First-principles data

We ran PBE on B2FePt3 (Fmm2) and found that its E_f is 0.00 eV per atom.
We ran LDA on BiO6Sn2Ta (Fm-3m) and found that its E_f is -1.77 eV per atom.
We ran SCAN on B7Ta6W (C2/m) (remark: doubtful: it includes the strain energy of another functional's geometry) and found that its E_f is -0.57 eV per atom.
We ran PBEsol on FeNiO2 (Fd-3m) (remark: not the ground state; doubtful: it includes the strain energy of another functional's geometry) and found that its E_f is -0.64 eV per atom.
When Ge3Si2Sn (I-4m2) is calculated with PBE, the E_f is 0.07 eV per atom.
When SSb2Te2 (R3m) is calculated with LDA (remark: doubtful: it includes the strain energy of another functional's geometry), the E_f is -0.16 eV per atom.
When D023 Al3Zr (I4/mmm) is calculated with optB88-vdW, the E_f is -0.51 eV per atom. In experiments on it, the formation enthalpy is -196 kJ/mol (Knudsen effusion).
We ran r2SCAN on Cl6Cs2WZr (P-3m1) (remark: doubtful: it includes the strain energy of another functional's geometry) and found that its E_f is -1.57 eV per atom.
When C12Co2La8Rh3 (C2/m) is calculated with PBE, the E_f is -0.29 eV per atom.
When HgSeSnTe (P-6m2) is calculated with r2SCAN+D3(BJ), the E_f is -0.04 eV per atom.
We ran PBE on Ag6GaSb (P-6m2) and found that its E_f is 0.01 eV per atom.
We ran PBE+U on B12EuGd (Fm-3m) and found that its E_f is -0.45 eV per atom.
When V2Ta3C5 (C2/m) is calculated with rVV10 (remark: doubtful: it includes the strain energy of another functional's geometry), the E_f is -0.47 eV per atom.
We ran WC on P3TaZr2 (I4/mmm) (remark: doubtful: it includes the strain energy of another functional's geometry) and found that its E_f is -1.13 eV per atom.
When HfO6Sr2Zr (P4/mbm) is calculated with MACE-MPA-0+D3(BJ) (machine-learned potential), the E_f is -3.56 eV per atom.
When In3Pd2 (P-3m1) is calculated with PBEsol, the E_f is -0.50 eV per atom. Experimentally, it has a formation enthalpy of -276.1 kJ/mol (powder, 320 K, tin solution calorimetry).